DFT results

tetragonal O5Pr2S2Zr2 (#139) (under 5 GPa) was studied in TASK, where its magnetic moment equals 0.4 μB/atom.
Within optB86b-vdW, orthorhombic CGeSi6 (#38) (+1.5% strain along [001], no Poisson relaxation) is found to have a N(E) within ~0.2 eV of EF of 0.084 states/eV per atom.
Within r2SCAN+rVV10, trigonal PtS6SnTi (#163) is found to have a mh* (harmonic average over directions) of 1.048 mₑ.
tetragonal GeLi2Te4Zn (#121) was studied in DFT-LDA (remark: doubtful: it includes the strain energy of another functional's geometry), where its E_form equals -0.4 eV per atom.
Within DFT-LDA, triclinic Br2PdS6 (#2) (+1% strain along [001], no Poisson relaxation) is found to have a mh* (harmonic average over directions) of 1.315 mₑ.
tetragonal ScTi4Tl5 (#123) was studied in PET-OMat-S (machine-learned potential), where its lowest ω_opt(Γ) (< 0 if imaginary) equals 34.07 cm^-1.
tetragonal AgCo2Cu2 (#107) was studied in DFT-LDA, where its N(E) within ~0.2 eV of EF equals 0.664 states/eV per atom, its electron spin polarization in an energy window around EF equals -43.30 % and its maximum site-projected spin moment equals 1.506 Bohr magnetons.
Within r2SCAN meta-GGA, pyrochlore bismuth iridate (+0.8% axial strain in the [111] direction) is found to have a unit cell dimension a of 10.37 Å, a D_calc of 10.89 g/cm³, a mean NN distance of 2.080 Å, a shortest Ir nearest-neighbour distance of 2.015 Å, a maximum distance from Ir to its first-shell neighbors of 2.027 Å and a mean ε_trans of -0.245 %. In experiments on unstrained Bi2Ir2O7 (cubic pyrochlore, Fd-3m), a = 10.325 Å (powder, quoted from earlier report).